Pb2SeTe (11-20) surface (R-3m), 8.8 Å thick layer by HSE03 → calculated energy gap 1.22 eV; vs expt.: bulk PbSe0.5Te0.5 (alloy, Fm-3m): band gap = 0.3 eV (300 K, optical gap)
InBiSb2Te6 (Cm), atomically thin sheet, layer count 1 by DFT (LDA) → calculated energy gap 0.34 eV
LaAgOS (P4/nmm) by DFT-PBE → calculated energy gap 1.43 eV
SiTe2 (P-3m1), atomically thin sheet, layer count 1 by PBE+D3(BJ) → calculated energy gap 0.00 eV
beta-Si3N4 (P63/m), (0001) surface, 7.3 Å film by DFT-PBEsol → calculated energy gap 1.78 eV; vs expt.: bulk Si3N4 (amorphous): band gap = 5.0 eV (stoichiometric)
ZnMgSiGeO6 (R3) by HSE06@PBE → calculated energy gap 5.31 eV
SrB6 (Pm-3m), (110) surface, 11.9 Å film by HSE03 → calculated energy gap 0.00 eV; vs expt.: bulk SrB6 (cubic hexaboride (CaB6 type), Pm-3m): band gap = 1.0 eV (20 K, ARPES)
NbLiO3 (C2/c) by HSEsol → calculated energy gap 5.13 eV; vs expt.: NbLiO3 (R3c): band gap = 4.0 eV (approximate value)
C14 Co2Ta (10-10) surface (P6_3/mmc), 4.1 Å thick layer by r²SCAN+rVV10 → calculated energy gap 0.00 eV
GeSb2Te4 (R3m), atomically thin sheet, 2 ML by DFT (r2SCAN) (remark: doubtful: the gap is so narrow that the bands may be crossed or inverted) → calculated energy gap 0.06 eV
Bi7SbTe12 (R3m) by hybrid DFT (HSE06) → calculated energy gap 0.51 eV
Zn3CdO4 (Amm2) by DFT-PBEsol → calculated energy gap 0.41 eV; vs expt.: Zn3CdO4 (alloy, P63mc): band gap = 2.46 eV (film, near-band-edge luminescence)
alpha-GeS by r²SCAN+rVV10 → calculated energy gap 1.28 eV; vs expt.: band gap = 1.6 eV
Ga2AlInS6 (010) surface (Cm), 5.5 Å thick layer by HSE06@PBE → calculated energy gap 2.73 eV
rhombohedral WS2, atomically thin sheet, 3 ML by vdW-DF-cx → calculated energy gap 1.14 eV; vs expt.: WS2 (R3m): optical gap = 2.0 eV (nanostructure, 1 layer, 295 K, photoluminescence)
Al2BN3 (Cmc2_1) by PBE0@PBE → calculated energy gap 6.66 eV